DFT results

As measured, Ag (Fm-3m) has a volume of 17.05 Å³/atom (293 K, diffraction). Calculations on Ag (space group I4/mmm) with EAM (force field) yield a mean atomic volume of 17 Å³ per atom.